Computed values

PBE+D3 predicts that CsBa₂PI₂ (space group P-6m2) (sheared by +2.25% between the [0001] and [11-20] axes) (remark: without LO-TO splitting) has a top zone-centre optical mode of 217 cm⁻¹.
PBEsol predicts that ordered In₀.₅Al₀.₅Sb (space group Pmn2₁) ((100) in-plane biaxial strain of +0.75%) (remark: without LO-TO splitting) has a top zone-centre optical mode of 299 cm⁻¹.
PBEsol predicts that SiGe (space group R-3m) (-0.5% biaxial strain in the (0001) plane) (remark: without LO-TO splitting) has a top zone-centre optical mode of 470 cm⁻¹. In the lab, Si0.5Ge0.5 (diamond-type random alloy, Fd-3m) shows a highest zone-centre phonon of 490 cm⁻¹ (film, 300 K, Raman scattering).
PET-OMat-S (machine-learned potential) gives Hf2Nb2TiC5 (space group I4mm) (remark: without LO-TO splitting) a top zone-centre optical mode of 676 cm⁻¹.
PET-MAD-S 1.6 (machine-learned potential) gives cubic TiO₂ (space group Fm-3m) (remark: without LO-TO splitting) a top zone-centre optical mode of 589 cm⁻¹. Experimentally, TiO2 (P42/mnm) has a highest zone-centre phonon of 828 cm⁻¹ (300 K, polarised Raman).
PET-OMat-S (machine-learned potential) gives TiCo₂Mn (space group Fm-3m) (remark: without LO-TO splitting) a top zone-centre optical mode of 253 cm⁻¹.
PBEsol predicts that Y₂AlInN₄ (space group R3m) (remark: without LO-TO splitting) has a top zone-centre optical mode of 617 cm⁻¹.
PBEsol predicts that L10 MnPt (remark: not the ground state; without LO-TO splitting) has a top zone-centre optical mode of 226 cm⁻¹.
MACE-MPA-0 (machine-learned potential) gives V4HfCN4 (space group R3m) (remark: without LO-TO splitting) a top zone-centre optical mode of 547 cm⁻¹.
LDA predicts that InGaPAs (space group R3m) ((0001) in-plane biaxial strain of +2.4%) (remark: without LO-TO splitting) has a top zone-centre optical mode of 315 cm⁻¹.
Stillinger-Weber (force field) predicts that ordered HgS₀.₅Se₀.₅ (space group P3m1) (remark: without LO-TO splitting) has a top zone-centre optical mode of 339 cm⁻¹.
PBE gives Hg3SSe2 (space group I-4m2) (remark: without LO-TO splitting) a top zone-centre optical mode of 215 cm⁻¹.
r2SCAN predicts that half-Heusler MgNiBi (space group F-43m) (under 1 GPa pressure) (remark: without LO-TO splitting) has a top zone-centre optical mode of 233 cm⁻¹.
optB88-vdW predicts that WSSe (space group P-3m1) (-1.5% axial strain in the [11-20] direction) (remark: without LO-TO splitting) has a top zone-centre optical mode of 415 cm⁻¹. In the lab, WSSe (P3m1) shows a highest zone-centre phonon of 422 cm⁻¹ (film, 1 layer, 10 K, Raman).
PBE gives ordered GaP₀.₇₅As₀.₂₅ (space group Amm2) (under 1.5 GPa pressure) (remark: without LO-TO splitting) a top zone-centre optical mode of 352 cm⁻¹.
RPBE gives ZB GaAs (-3% axial strain in the [001] direction) (remark: without LO-TO splitting) a top zone-centre optical mode of 248 cm⁻¹. As measured, unstrained GaAs (F-43m) has a highest zone-centre phonon of 268.2 cm⁻¹ (far-infrared ellipsometry).